Simulation summary

When a 2D slab of rhombohedral Sb2SeTe2 (R3m) (1 ML) is calculated with r2SCAN+D4, the calculated minimum direct band gap is 1.012 eV. Measurements on bulk Sb2SeTe2 (alloy, R-3m) find a band gap of 0.42 eV (98 K, FTIR).

We ran DFT (PBE) on galena (PbS) and found that its calculated minimum direct band gap is 0.288 eV. In the lab, it shows a smallest direct gap of 0.41 eV (rocksalt, 300 K, direct).

We ran DFT (PBEsol) on orthorhombic GeSc2Se2Te2 (100) (Imm2) (t_film = 5.6 Å) and found that its calculated minimum direct band gap is 1.093 eV.

When a 2D slab of rhombohedral BiSbSe2Te (R3m) (2 ML) is calculated with PBE0@PBE, the calculated minimum direct band gap is 1.480 eV. Measurements on bulk BiSbSe2Te (tetradymite solid solution, R-3m) find a band gap of 0.3 eV (77 K, scanning tunneling spectroscopy).

We ran HSE06@PBE on cubic AlP (110) (t_film = 11.6 Å) and found that its calculated minimum direct band gap is 2.470 eV. In the lab, bulk AlP (cubic, F-43m) shows a smallest direct gap of 3.6 eV (4.2 K, at Γ point).

We ran PBE+D3 on a 2D slab of berndtite (SnS2) (P-3m1) (2 ML) and found that its calculated minimum direct band gap is 1.736 eV. Experiment gives bulk SnS2 (CdI2 type, P-3m1) a smallest direct gap of 2.88 eV (single crystal, forbidden direct transitions, optical absorption).

When rhombohedral ZnHg4S5 (11-20) (R3m) (t_film = 8.3 Å) is calculated with DFT-LDA, the calculated minimum direct band gap is 0.884 eV.

When orthorhombic ZnMgO2 (Pmn21) is calculated with PBE0@PBE, the calculated minimum direct band gap is 4.303 eV. Measurements on ZnMgO2 (alloy, P63mc) find a band gap of 4.5 eV (film).

We ran r2SCAN+rVV10 on a 2D slab of orthorhombic BiLiCl2Br2 (Cmmm) (3 ML) and found that its calculated minimum direct band gap is 3.302 eV.

When brookite TiO2 (010) (Pbca) (t_film = 4.6 Å) is calculated with DFT (PBEsol), the calculated minimum direct band gap is 3.425 eV. In experiments on bulk TiO2 (brookite, Pbca), the band gap is 3.2 eV (direct).

We ran PBE+D3 on chalcopyrite SnMgAs2 (110) (t_film = 8.6 Å) and found that its calculated minimum direct band gap is 1.076 eV.

When monoclinic Ge2SeTe (010) (Cm) (t_film = 10.1 Å) is calculated with GLLB-SC, the calculated minimum direct band gap is 1.542 eV.

When monoclinic Ga2TeSe (Cm) is calculated with GLLB-SC, the calculated minimum direct band gap is 1.300 eV. In the lab, GaTe0.5Se0.5 (alloy, monoclinic, C2/m) shows a band gap of 1.8 eV (nanostructure, photoluminescence).

We ran DFT (PBEsol) on B2 KCl (Pm-3m) and found that its calculated minimum direct band gap is 4.846 eV. When KCl (Fm-3m) is measured, the band gap is 8.4 eV (direct).

When the (010) surface of InGaAl2N4 (Cm) (8.1 Å film) is calculated with DFT (PBE), the calculated minimum direct band gap is 1.357 eV.

When cubic PbF2 (Fm-3m) is calculated with HSE06@PBE, the calculated minimum direct band gap is 5.795 eV. Measurements on it find a band gap of 5.0 eV (CaF2 type, approximate).

When orthorhombic CsI3 (Pnma) is calculated with HSE06@PBE, the calculated minimum direct band gap is 2.813 eV. Measurements on it find a band gap of 1.79 eV (single crystal).

We ran HSE06@PBE on orthorhombic BAlN2 (010) (Pmn21) (t_film = 20.2 Å) (remark: doubtful: the step to a band edge, which was taken from another method's bands, may not hold here) and found that its calculated minimum direct band gap is 0.824 eV.

When ilmenite SnCdO3 (0001) (R-3) (t_film = 10.0 Å) is calculated with PBE+D3, the calculated minimum direct band gap is 1.749 eV. In experiments on bulk SnCdO3 (ilmenite, R-3), the band gap is 3.07 eV.

When the (100) surface of Cd2ZnTe3 (I-4m2) (9.1 Å film) is calculated with PBE+D3(BJ), the calculated minimum direct band gap is 1.623 eV.

When rhombohedral Zn2Li2PAs (11-20) (R3m) (t_film = 8.3 Å) is calculated with HSE06 hybrid DFT, the calculated minimum direct band gap is 1.941 eV.

When orthorhombic MoWSe4 (Pmmn) is calculated with HSE06 hybrid DFT, the calculated minimum direct band gap is 1.571 eV. When MoWSe4 (alloy, P63/mmc) is measured, the smallest direct gap is 1.56 eV (optical absorption at room temperature).

We ran r2SCAN meta-GGA on a 2D slab of hexagonal WSeTe (P63mc) (1 ML) and found that its calculated minimum direct band gap is 1.530 eV.

We ran DFT (PBE) on rhombohedral Sc2OSeTe (11-20) (R3m) (t_film = 5.5 Å) and found that its calculated minimum direct band gap is 1.447 eV.